First-principles data

| crystal | symmetry | case | functional | result | expt. |
|---|---|---|---|---|---|
| TeO3 (tellurium(VI) oxide) | R-3c | under biaxial strain of -3% in the (11-20) plane | hybrid DFT (HSE06) | calculated band gap 3.29 eV | unstrained TeO3 (VF3-type rhombohedral (phase I, beta-TeO3), R-3c): band gap 3.25 eV (powder) |
| BaCaZnMg | F-43m | - | DFT (PBEsol) | bulk modulus 24 GPa | - |